Simulation summary

Compound & Space group & Case & Functional & Remark & Result & measured \\
\hline
HfMoN$_2$ & #187 & - & DFT-PBEsol & - & electronic density of states near the Fermi level (within about 0.2 eV) 0.440 states/eV per atom; Fermi velocity averaged over the Fermi surface 4.650 10⁵ m/s & - \\
SnPbSi$_{14}$ & #111 & - & GFN1-xTB (tight binding) & without LO-TO splitting & highest-frequency Γ mode without LO–TO splitting 430 cm^-1 & - \\
argutite (germanium dioxide) & - & -3% isotropic strain within the (001) plane & DFT-PBE & - & calculated bandgap energy 1.5 eV & unstrained GeO2 (rutile, P42/mnm): band gap 4.6 eV (single crystal, spectroscopic ellipsometry) \\
antiferrodistortive strontium titanate & - & +2% uniaxial strain parallel to [001] & rigid-ion Morse (force field) & doubtful: the result may have an error that comes from the set-up or the analysis & lowest q = 0 optical phonon frequency ν$_{opt}$ (minus sign if imaginary) 164.2 cm^-1 & - \\
NbNi9Ga2 & P4/mmm & +1% biaxial strain in the (001) plane & PET-OMat-S (machine-learned potential) & - & strain-induced change in total energy 1.715 meV/atom; average of the two in-plane principal stresses (tension taken as positive) 2.288 GPa & - \\
yttrium oxyselenide (Y$_2$O$_2$Se) & #164 & +2% uniaxial strain parallel to [0001] & SevenNet-l3i5 (machine-learned potential) & - & volume 18 A^3/atom & - \\
1T-palladium ditelluride & - & -3% isotropic strain within the (0001) plane & DFT-PBEsol & - & volume 23 A^3/atom & unstrained PdTe2 (P-3m1): volume 23.90 Å³/atom (113 K, diffraction) \\
Ba$_2$LaVO$_6$ & #12 & - & DFT-PBEsol & - & density 6.226 g/cm3; mean nearest-neighbour (NN) spacing 2.108 angstrom; a-axis lattice constant 10.29 angstrom; b 5.929 angstrom; cell length c 6.002 angstrom; lattice angle β of the conventional cell 125.3 deg & - \\
Hf2V2N3 & R3m & - & DFT-PBEsol & - & E$_{form}$ -1.4 eV atom⁻¹ & - \\
ZrPdTe$_2$S$_2$ & #10 & - & AM05 & doubtful: it includes the strain energy of another functional's geometry & E$_{form}$ -0.6 eV atom⁻¹ & - \\
GeZr$_2$O$_6$ & #5 & +1% uniaxial strain parallel to [001] & DFT-PBE & - & volume 22 A^3/atom & - \\
LiLaW$_2$S$_8$ & #82 & - & DFT-PBEsol & - & volume 23 A^3/atom & - \\
LaFeSi & #129 & -3% uniaxial strain parallel to [001] & DFT-r2SCAN & without LO-TO splitting & highest-frequency Γ mode without LO–TO splitting 378 cm^-1 & - \\
MgSn$_3$Zn$_2$O$_6$ & #6 & - & PBE+D3(BJ) & - & volume 16 A^3/atom & - \\
germanium monosulfide (GeS) & - & 2D form & rev-vdW-DF2 & - & E$_{vac}$ − E$_{CBM}$ 3.5 eV & - \\
LuGaAl$_2$O$_6$ & #8 & - & DFT-PBE & doubtful & hole effective mass (harmonic mean over directions) 3.454 m_0 & - \\
TiTaW$_2$Mo$_4$ & #166 & - & PBE+SOC & - & calculated bandgap energy 0.0 eV & - \\
Ti$_2$Sn$_3$O$_{10}$ & #113 & - & MACE-MPA-0 (machine-learned potential) & - & E$_{form}$ -2.3 eV atom⁻¹ & - \\
SrMgCuP$_2$ & #156 & - & RPBE & - & E$_{form}$ -0.6 eV atom⁻¹ & - \\
Ga$_3$Al$_3$P$_4$As$_2$ & #25 & +1% uniaxial strain parallel to [010] & DFT-PBE & - & strain-induced change in total energy 0.745 meV/atom; uniaxial stress σ (positive in tension) 1.201 GPa & - \\
InAl$_3$N$_4$ & #8 & +3% uniaxial strain parallel to [010] & PET-MAD-S 1.6 (machine-learned potential) & - & strain-induced change in total energy 9.027 meV/atom; uniaxial stress σ (positive in tension) 8.100 GPa & - \\
Sn$_4$Ge$_7$Si & #156 & -0.8% isotropic strain within the (0001) plane & r²SCAN+rVV10 & - & electronic density of states near the Fermi level (within about 0.4 eV) 0.109 states/eV per atom & - \\
MgAg$_2$Sc & #225 & - & DFT-r2SCAN & - & electronic density of states near the Fermi level (within about 0.2 eV) 0.634 states/eV per atom; Fermi velocity averaged over the Fermi surface 5.564 10⁵ m/s; Voigt–Reuss–Hill shear modulus 31.11 GPa; modulus of elasticity (Hill average) 82.67 GPa; second-order elastic constant C$_{11}$ 103.2 GPa; second-order elastic constant C$_{12}$ 69.11 GPa & - \\
BaSrCaMgSi$_2$O$_8$ & #156 & - & DFT-PBE & - & E$_{form}$ -3.0 eV atom⁻¹ & - \\
BaMnPBi & #139 & - & DFT-PBE & - & density 6.511 g/cm3; mean nearest-neighbour (NN) spacing 2.890 angstrom; a-axis lattice constant 4.361 angstrom; cell length c 23.18 angstrom; mean distance between the phosphorus site and the 4 closest atoms 2.481 angstrom & - \\
CrWVO$_6$ & #113 & +2.4% isotropic strain within the (001) plane & DFT-PBEsol & - & a-axis lattice constant 4.707 angstrom; cell length c 8.571 angstrom; density 6.693 g/cm3; mean nearest-neighbour (NN) spacing 1.950 angstrom; shortest W–X distance (X in the first shell) 1.929 angstrom; largest W–ligand distance in the first coordination shell 1.981 angstrom & - \\
In3Al2NP4 & R3m & - & DFT-PBEsol & - & density 4.182 g/cm3; mean nearest-neighbour (NN) spacing 2.344 angstrom; a-axis lattice constant 3.911 angstrom; cell length c 48.22 angstrom; mean distance between the phosphorus site and the 4 closest atoms 2.434 angstrom & - \\
KO$_3$Br & #160 & -3% isotropic strain within the (0001) plane & DFT-PBE & - & hole effective mass (harmonic mean over directions) 1.543 m_0; strain-induced change in total energy 4.908 meV/atom; average of the two in-plane principal stresses (tension taken as positive) -1.326 GPa & - \\
CoCu & #194 & +1.5% isotropic strain within the (0001) plane & AM05 & - & magnetic moment per atom 0.8 μB per atom & - \\
Ag$_2$PdO$_2$ & #71 & - & LAK & - & calculated E$_g$ (direct) 1.124 eV & - \\
bismuth sulfide (Bi$_2$S$_3$) & - & 2D form & DFT-PBE & - & E$_{vac}$ − E$_{CBM}$ 5.6 eV & - \\
2H-MoSSe & - & external pressure of 1 GPa & rev-vdW-DF2 & - & calculated bandgap energy 0.7 eV & MoSSe (P3m1): band gap 1.96 eV (film, 1 layer, 13 K, scanning tunnelling spectroscopy) \\